Simulation summary

At the HSE06 level, AlBa4 (space group No. 87) shows a cell volume per atom of 53.0 Å³ per atom.
According to r²SCAN, Ag3RhSc4 (space group No. 123) has a cell volume per atom of 19.0 Å³ per atom.
At the r²SCAN level, ZrTe2 (space group C2/m) shows a cell volume per atom of 27.3 Å³ per atom.
According to HISS, MoAl (space group P4/nmm) has a cell volume per atom of 15.0 Å³ per atom.
According to r²SCAN, CuInS3Sr (space group No. 63) has a cell volume per atom of 20.9 Å³ per atom.
According to MACE-MPA-0 (machine-learned potential), β-cristobalite silicon(IV) oxide (space group No. 122) has a cell volume per atom of 15.8 Å³ per atom. When SiO2 (P3121) is measured, the volume is 12.62 Å³/atom (diffraction).
At the HSE06 level, YAgS2 (space group C2) shows a cell volume per atom of 22.3 Å³ per atom.
According to PBEsol, MnMoRu2Ta2 (space group No. 107) has a cell volume per atom of 14.7 Å³ per atom.
According to r²SCAN, Ni3Pt (space group No. 139) has a cell volume per atom of 11.9 Å³ per atom.
At the PBEsol level, As2BaPt2 (space group No. 139) shows a cell volume per atom of 20.4 Å³ per atom.
At the PBEsol level, Co4NiPtAl6 (space group C2/m) shows a cell volume per atom of 11.9 Å³ per atom.
According to r²SCAN, Ca2IrZn6 (space group No. 164) has a cell volume per atom of 17.7 Å³ per atom.
According to PBEsol, Ni6Pt (space group No. 166) has a cell volume per atom of 11.3 Å³ per atom.
According to PBEsol, As2In5P3 (space group No. 166) has a cell volume per atom of 21.2 Å³ per atom.
According to r²SCAN, GaMnV (space group No. 107) has a cell volume per atom of 12.5 Å³ per atom.
At the rev-vdW-DF2 level, Mo3SSe6TeV (space group No. 6) shows a cell volume per atom of 20.7 Å³ per atom.